Computed values

| compound | symmetry | case | theory | ionization energy [eV] | lab value |
|---|---|---|---|---|---|
| zirconium(IV) sulfide | R-3m | 2D slab, 2 monolayers | DFT (LDA) | 6.5 | ZrS2 (P-3m1): ionisation energy = 6.9 eV (single crystal, (001) face, photoemission threshold) |
| ordered Ba0.5Ca0.5Te2 (1 0 0) surface | P4/nbm | slab thickness = 13.8 Å | DFT-PBEsol | 4.4 | - |